First-principles data

Q: What does DFT-r2SCAN give for the (11-20) NiCaO₃ surface in R-3c, no. 167 (5.3 Å slab) (remark: doubtful: the gap is so narrow that the bands may be crossed or inverted)?
A: The calculated band gap is 0.1 eV.

Task: estimate the r²SCAN+rVV10 result for the (10-10) Au₆SrSi surface in R-3m, no. 166 (3.9 Å slab).
Answer: calculated band gap 0.0 eV

Task: estimate the DFT-PBEsol result for the (110) GaCoRuMn surface in F-43m, no. 216 (4.1 Å slab).
Answer: calculated band gap 0.0 eV

Q: What does HSE06+D3(BJ) give for MgHg2O3 in P1?
A: The calculated band gap is 1.6 eV.

Q: What does r²SCAN+rVV10 give for the (11-20) surface of CsPbTlBr6 in P312 (7.5 Å film)?
A: The calculated band gap is 2.2 eV.

Task: estimate the DFT (LDA) result for HfZr4PtS12 in C2/m.
Answer: calculated band gap 0.8 eV

Q: What does DFT-HSE06 give for the (010) Ge₃O₄ surface in Pbam, no. 55 (8.4 Å slab)?
A: The calculated band gap is 2.8 eV.

In experiments on HoVO4 (I41/amd), the band gap is 3.79 eV (optical absorption).
Task: estimate the DFT-r2SCAN result for HoVO4 in I41/amd.
Answer: calculated band gap 0.6 eV

Q: What does DFT-HSE06 give for a (110)-cut slab of InZnY₂ (approximately 10 Å thick, with Al on the outermost In sites)?
A: The calculated band gap is 0.0 eV.

Task: estimate the DFT (LDA) result for ZnAgAu₂ in R-3m, no. 166.
Answer: calculated band gap 0.0 eV

Q: What does DFT-HSE06 give for the (100) surface of Sr2Ni3 in Immm (6.3 Å film)?
A: The calculated band gap is 0.0 eV.

Q: What does DFT-HSE06 give for the (11-20) NiPdCo₄ surface in P-6m2, no. 187 (3.8 Å slab)?
A: The calculated band gap is 0.0 eV.